Simulation summary

When Sr$_2$NiO$_2$Br$_2$ in I4/mmm ((110)-layered antiferromagnetic order) is calculated with r²SCAN+D3(BJ) (remark: doubtful: it includes the strain energy of another functional's geometry), the total energy relative to the FM-initialised calculation is 139.9 meV per Ni atom. We ran HSE06 on Sn$_2$GeS$_6$ in R$\bar{3}$ (at 4 GPa) and found that its calculated VBM–CBM gap is 1.76 eV. We ran HSE06+D3(BJ) on C$_{10}$H$_5$ClO$_3$ in P$\bar{1}$ (at 2 GPa) and found that its calculated VBM–CBM gap is 3.75 eV. We ran Stillinger-Weber (force field) on ordered Cd$_{0.5}$Hg$_{0.5}$S$_{0.5}$Se$_{0.5}$ in P3m1 and found that its Voigt–Reuss–Hill shear modulus is 27.85 GPa, its E$_{VRH}$ is 72.25 GPa, its single-crystal elastic constant C11 is 99.76 GPa, its single-crystal elastic constant C12 is 42.67 GPa, its single-crystal elastic constant C13 is 36.98 GPa and its single-crystal elastic constant C33 is 101.1 GPa. We ran PBEsol on ordered IrSbTe$_{0.25}$S$_{0.75}$ in R3 and found that its bulk modulus B is 153 GPa. When Hf3Au in P4/mmm is calculated with OFR2, the cell volume per atom is 20.2 Å³ per atom. When Li$_2$O in I4$_1$/amd is calculated with r2SCAN, the cell volume per atom is 9.0 Å³ per atom. When Li2O (Fm-3m) is measured, the volume is 8.26 Å³/atom (diffraction). When PdSn$_4$ in Ccce (+3% [100] uniaxial strain) is calculated with LAK, the calculated VBM–CBM gap is 0.00 eV. We ran PBEsol on W5Ni in Cmmm and found that its density of states N(E) averaged over approximately E$_F$ ± 0.2 eV is 0.709 states/eV per atom, its Voigt–Reuss–Hill shear modulus is 104.7 GPa, its E$_{VRH}$ is 281.6 GPa, its polycrystalline Poisson's ratio ν (Hill average) is 0.345, its longitudinal acoustic velocity (polycrystalline average) is 4.940 km/s and its S-wave velocity of the polycrystalline material is 2.401 km/s. We ran PBEsol on Co$_2$Ni$_2$AlSn in Pmc2$_1$ and found that its density is 8.591 g/cm3, its mean NN distance is 2.449 Å, its unit cell dimension a is 3.837 Å, its lattice constant b is 7.564 Å, its c-axis length is 5.075 Å and its average Al-site bond length (10 nearest neighbors) is 2.517 Å. When ZrPd$_2$Ge$_3$ in I4/mmm is calculated with PBEsol, the cell volume per atom is 17.3 Å³ per atom. When Hf$_3$Zr$_3$PtNi in R3 is calculated with PET-OMat-S (machine-learned potential), the ΔE$_f$ is -0.30 eV atom⁻¹.